DFT results

Calculations on the (11-20) face of hexagonal InVSe2 [P-6m2] (6.6 Å film) with HISS yield a theoretical band gap of 0.00 eV. Measurements on bulk HoB12 (Fm-3m) find a band gap of 0 eV (metallic, no gap). Calculations on the (001) face of cubic holmium dodecaboride (HoB12) [Fm-3m] (3.7 Å film) with DFT-r2SCAN yield a theoretical band gap of 0.00 eV. With DFT-r2SCAN, we obtain for the (11-20) face of hexagonal Ni2SnSb [P-6m2] (7.8 Å film) a theoretical band gap of 0.00 eV. Experimentally, bulk Ta3Au (A15, Pm-3n) has a band gap of 0 eV (a metal, no gap). With HSE03, we obtain for the (110) surface of Ta3Au [P4/mmm] (9.5 Å film) a theoretical band gap of 0.00 eV. Calculations on Ag2CuSnSe4 [I-42m] with BEEF-vdW yield a theoretical band gap of 0.00 eV. With DFT-PBEsol, we obtain for the (110) face of tetragonal MgYAu2 [P4/mmm] (9.6 Å film) a theoretical band gap of 0.00 eV. Experiment gives bulk Hf2SSe3 (alloy, P-3m1) a band gap of 1.35 eV (300 K, optical absorption edge). With HSE06+D3(BJ), we obtain for a sheet of Hf2SSe3 [P21/m] (2 layers) a theoretical band gap of 1.38 eV. Calculations on a sheet of CaThI6 [C2/m] (1 layer) with rVV10 yield a theoretical band gap of 2.73 eV. With DFT-HSE06, we obtain for Pb2MgGeS4 [Pmm2] a theoretical band gap of 0.65 eV. Calculations on the (100) face of tetragonal Sn2HgS3 [I4/mmm] (7.9 Å film) with HSE03+SOC yield a theoretical band gap of 1.74 eV. With DFT-HSE06, we obtain for the (001) face of tetragonal TiTaSb [I4/mmm] (14.3 Å film) a theoretical band gap of 0.00 eV. With r2SCAN-L, we obtain for monoclinic AgAu3In [C2/c] a theoretical band gap of 0.00 eV. With DFT-PBEsol, we obtain for cubic ScHfCoCu [F-43m] a theoretical band gap of 0.00 eV. Calculations on the (10-10) surface of Ti6PtTe2 [P-62m] (18.7 Å film) with DFT-PBEsol yield a theoretical band gap of 0.00 eV. With DFT-HSE06, we obtain for TiFeIrIn [F-43m] a theoretical band gap of 1.11 eV. Calculations on tetragonal Rb2WClI4Br [I4mm] with DFT-HSE06 (remark: doubtful) yield a theoretical band gap of 0.61 eV.